DFT results

Experiment gives unstrained Na4SnS4 (tetragonal, P-421c) a = 7.837, c = 6.95 Å (X-ray diffraction) and a density of 2.64 g/cm³ (experimental density). At the DFT-PBE level, Na₄SnS₄ (sodium orthothiostannate) in P4̄2₁c (under uniaxial strain of +1% in the [110] direction) shows a lattice constant a of 7.976 angstrom, a unit-cell parameter c of 6.979 angstrom, a density of 2.536 g cm⁻³, an average distance from each atom to its closest neighbor of 2.602 angstrom, a minimum first-shell distance around S of 2.429 angstrom and a longest S bond length in the first coordination shell of 2.429 angstrom.
At the DFT-PBE level, Fe₅Ge₂MnSn₂ in Cm (under uniaxial strain of +2% in the [100] direction) shows a lattice constant a of 9.171 angstrom, a unit cell dimension b of 5.132 angstrom, a unit-cell parameter c of 7.087 angstrom, a density of 7.903 g cm⁻³, an average distance from each atom to its closest neighbor of 2.537 angstrom and a minimum first-shell distance around Sn of 2.577 angstrom.
According to DFT-PBEsol, TiW6 in Fmmm (+1.2% biaxial strain in the (001) plane) has a lattice constant a of 3.187 angstrom, a unit cell dimension b of 4.528 angstrom, a unit-cell parameter c of 30.88 angstrom, a density of 17.16 g cm⁻³, an average distance from each atom to its closest neighbor of 2.715 angstrom and a minimum first-shell distance around W of 2.708 angstrom.
According to DFT-PBE, Ga4PAs2Sb in Amm2 (-1% uniaxial strain along [010]) has a lattice constant a of 4.108 angstrom, a unit cell dimension b of 8.146 angstrom, a unit-cell parameter c of 11.67 angstrom, a density of 4.945 g cm⁻³, an average distance from each atom to its closest neighbor of 2.458 angstrom and a minimum first-shell distance around Sb of 2.589 angstrom.
At the DFT-PBEsol level, Mo₂N₃Ta in P3̄m1 (pressurized to 1.5 GPa) shows a lattice constant a of 3.085 angstrom, a unit-cell parameter c of 7.349 angstrom, a density of 11.37 g cm⁻³, an average distance from each atom to its closest neighbor of 2.153 angstrom and an average nearest-neighbor distance at the 6-coordinate Ta site of 2.143 angstrom.
Experimentally, NbB2 (hexagonal, P6/mmm) at ambient pressure has a density of 6.97 g/cm³. According to DFT-PBEsol, NbB₂ (niobium diboride) in P6₃/mmc (pressurized to 8 GPa) has a lattice constant a of 3.010 angstrom, a unit-cell parameter c of 14.45 angstrom, a density of 6.708 g cm⁻³, an average distance from each atom to its closest neighbor of 1.939 angstrom and an average nearest-neighbor distance at the 10-coordinate Nb site of 2.387 angstrom.
At the DFT-PBEsol level, FeMnNi₂ in I4̄m2 (ε_biax = +3.6% in the (001) plane) (remark: not the ground state) shows a lattice constant a of 3.618 angstrom, a unit-cell parameter c of 6.984 angstrom, a density of 8.287 g cm⁻³, an average distance from each atom to its closest neighbor of 2.514 angstrom, a minimum first-shell distance around Fe of 2.514 angstrom and a longest Fe bond length in the first coordination shell of 2.559 angstrom.
In the lab, Cu (native copper, Fm-3m) shows a density of 8.95 g/cm³. At the DFT (LDA) level, 4H-copper in P6₃/mmc shows a lattice constant a of 2.489 angstrom, a unit-cell parameter c of 8.121 angstrom, a density of 9.686 g cm⁻³ and an average distance from each atom to its closest neighbor of 2.487 angstrom.
At the DFT-PBE level, MgS₆Zn₅ in Cm shows a lattice constant a of 14.36 angstrom, a unit cell dimension b of 3.876 angstrom, a unit-cell parameter c of 9.243 angstrom, a density of 3.640 g cm⁻³, an average distance from each atom to its closest neighbor of 2.362 angstrom and a β angle of the conventional unit cell of 105.5 °.
According to DFT-PBEsol, AsGa₂InN₂ in P3m1 (ε_biax = -3% in the (112̄0) plane) has a lattice constant a of 3.491 angstrom, a unit-cell parameter c of 8.674 angstrom, a density of 6.307 g cm⁻³, an average distance from each atom to its closest neighbor of 2.057 angstrom, a minimum first-shell distance around In of 2.141 angstrom and a longest In bond length in the first coordination shell of 2.157 angstrom.
According to DFT-PBE, WMoAl10 in P312 (-1% biaxial strain in the (0001) plane) has a lattice constant a of 4.862 angstrom, a unit-cell parameter c of 8.914 angstrom, a density of 5.000 g cm⁻³, an average distance from each atom to its closest neighbor of 2.751 angstrom, a minimum first-shell distance around Al of 2.746 angstrom and a longest Al bond length in the first coordination shell of 2.846 angstrom.
According to DFT-PBE, CsRbCu2Hf2N4 in I-42m has a lattice constant a of 5.353 angstrom, a unit-cell parameter c of 13.55 angstrom, a density of 6.485 g cm⁻³, an average distance from each atom to its closest neighbor of 2.296 angstrom, a minimum first-shell distance around Cu of 2.094 angstrom and a longest Cu bond length in the first coordination shell of 2.163 angstrom.
As measured, AsS (P21/c) has a = 9.909, b = 9.655, c = 8.502 Å (pararealgar, monoclinic P2_1/c, X-ray diffraction, on the paper's own axes) and a density of 3.56 g/cm³ (realgar, specific gravity). According to r2SCAN+D3(BJ), realgar (AsS) in P21/c has a lattice constant a of 6.593 angstrom, a unit cell dimension b of 13.53 angstrom, a unit-cell parameter c of 9.753 angstrom, a density of 3.565 g cm⁻³, an average distance from each atom to its closest neighbor of 2.239 angstrom and a β angle of the conventional unit cell of 113.5 °.
At the DFT-PBE level, Al₅GaP₆ in P31m (ε_biax = -1.6% in the (0001) plane) shows a lattice constant a of 6.624 angstrom, a unit-cell parameter c of 6.435 angstrom, a density of 2.651 g cm⁻³, an average distance from each atom to its closest neighbor of 2.358 angstrom, a minimum first-shell distance around P of 2.357 angstrom and a longest P bond length in the first coordination shell of 2.390 angstrom.
According to rVV10, a 2D sheet of GeSb₂Se₂Te₂ has a lattice constant a of 4.186 angstrom, a unit cell dimension b of 7.231 angstrom, an average distance from each atom to its closest neighbor of 2.862 angstrom and a vertical height h between the lowest and highest atoms of 11.39 angstrom.
At the DFT-PBEsol level, ordered CsTlI₁.₅Cl₁.₅ in R3m shows a lattice constant a of 8.296 angstrom, a unit-cell parameter c of 20.08 angstrom, a density of 4.835 g cm⁻³, an average distance from each atom to its closest neighbor of 2.988 angstrom, a minimum first-shell distance around I of 2.930 angstrom and a longest I bond length in the first coordination shell of 3.300 angstrom.
At the DFT-PBEsol level, MgZnO2 in P-6m2 shows a lattice constant a of 3.475 angstrom, a unit-cell parameter c of 4.281 angstrom, a density of 4.513 g cm⁻³ and an average distance from each atom to its closest neighbor of 2.006 angstrom.
At the DFT-PBEsol level, CoGe₂Pd in Pmn2₁ (under uniaxial strain of +3% in the [100] direction) shows a lattice constant a of 3.504 angstrom, a unit cell dimension b of 5.416 angstrom, a unit-cell parameter c of 6.043 angstrom, a density of 8.995 g cm⁻³, an average distance from each atom to its closest neighbor of 2.386 angstrom and a minimum first-shell distance around Pd of 2.377 angstrom.
At the DFT-PBEsol level, Fe₃Ni₈Pt in Pmmm (ε_biax = -3% in the (100) plane) shows a lattice constant a of 3.660 angstrom, a unit cell dimension b of 3.436 angstrom, a unit-cell parameter c of 10.27 angstrom, a density of 10.71 g cm⁻³, an average distance from each atom to its closest neighbor of 2.405 angstrom and a minimum first-shell distance around Ni of 2.377 angstrom.
When MgI2 (P-3m1) is measured, a = 4.14 Å (CdI2 type) and the density is 4.43 g/cm³ (observed density). According to PBE+D3(BJ), CdI2-type magnesium diiodide has a lattice constant a of 4.121 angstrom, a unit-cell parameter c of 6.826 angstrom, a density of 4.600 g cm⁻³, an average distance from each atom to its closest neighbor of 2.911 angstrom, a minimum first-shell distance around I of 2.911 angstrom and a longest I bond length in the first coordination shell of 2.911 angstrom.
Experiment gives Re3B (Cmcm) a = 2.89, b = 9.313, c = 7.258 Å (diffraction, on the paper's own axes) and a density of 19.66 g/cm³ (X-ray density). According to DFT-PBE, Re3B in Cmcm has a lattice constant a of 2.903 angstrom, a unit cell dimension b of 9.395 angstrom, a unit-cell parameter c of 7.344 angstrom, a density of 18.88 g cm⁻³, an average distance from each atom to its closest neighbor of 2.234 angstrom and a minimum first-shell distance around Re of 2.219 angstrom.
At the DFT-PBE level, O₂RhS₂Sr₂ in Imm2 (ε_biax = +1% in the (001) plane) shows a lattice constant a of 4.059 angstrom, a unit cell dimension b of 4.586 angstrom, a unit-cell parameter c of 14.25 angstrom, a density of 4.685 g cm⁻³, an average distance from each atom to its closest neighbor of 2.292 angstrom and a minimum first-shell distance around Sr of 2.379 angstrom.
According to DFT-PBE, ordered Na₀.₇₅Rb₀.₂₅F in Cmmm has a lattice constant a of 7.122 angstrom, a unit cell dimension b of 10.03 angstrom, a unit-cell parameter c of 3.520 angstrom, a density of 3.042 g cm⁻³ and an average distance from each atom to its closest neighbor of 2.429 angstrom.
Experimentally, unstrained MoSe2 (3-layer polytype, R3m) has a = 3.292, c = 19.392 Å (powder). Experimentally, unstrained MoSe2 (hexagonal, P63/mmc) has a density of 6.9 g/cm³ (298 K). According to rev-vdW-DF2, 3R-molybdenum(IV) selenide (ε_biax = -0.5% in the (0001) plane) has a lattice constant a of 3.290 angstrom, a unit-cell parameter c of 19.52 angstrom, a density of 6.910 g cm⁻³, an average distance from each atom to its closest neighbor of 2.536 angstrom, a minimum first-shell distance around Se of 2.536 angstrom and a longest Se bond length in the first coordination shell of 2.537 angstrom.